Calculated properties

## HfTi₂TaN₄ [P2/m]
PBE results
volume: 10.5 Å3/atom

## ordered Cs₀.₅Li₀.₅Ge [Imm2]
PET-MAD-S 1.6 (machine-learned potential) results
remark: doubtful: it relaxed to a cell whose proportions differ from the given one's by over 8%
formation enthalpy: 0.09 eV/atom

## Ca₂H₃PO₆ [P6̄2m], +2.4% [0001] uniaxial strain
GLLB-SC results
computed smallest direct gap: 4.344 eV

## BiGaSe₂Te [P3m1], P = 0.5 GPa
r2SCAN+D3(BJ) results
ΔV/V0: -1.444 %

## AgCuO₄ [Imma]
MACE-MPA-0 (machine-learned potential) results
volume: 14.3 Å3/atom

## WMnB₈ [P2/m]
PBE results
formation enthalpy: -0.18 eV/atom

## ordered InSb₀.₂₅As₀.₅P₀.₂₅ [P4̄2m], -1% biaxial strain parallel to (110)
GFN1-xTB (tight binding) results
volume: 27.9 Å3/atom

## ordered Hf₀.₄Zr₀.₆N [C2/m], +2.4% biaxial strain parallel to (010)
PET-OMat-S (machine-learned potential) results
strain-induced change in total energy: 17.96 meV atom⁻¹
average in-plane normal stress (+ tensile, − compressive): 9.998 GPa

## InN [P6̄m2]
AM05 results
volume: 13.3 Å3/atom
measured: InN (P63mc): volume 15.39 Å³/atom (diffraction)

## MnFeNi2 [I-4m2], +2.4% biaxial strain in the (001) plane
LDA results
remark: not the ground state
average DOS within approximately ±0.2 eV of the Fermi level: 0.862 states/eV per atom
average vF: 2.427 10⁵ m/s
spin polarization near the Fermi level: -22.27 %
largest local magnetic moment (spin contribution): 3.244 μB
average in-plane normal stress (+ tensile, − compressive): 4.325 GPa

## Pt₂CuAl [P4/mmm]
PBEsol results
lowest optical phonon frequency at Γ (imaginary shown as negative): 98.81 cm-1

## ZnFeSe₂ [P4̄m2]
rev-vdW-DF2 results
total magnetic moment per atom: 0.00 μ_B/atom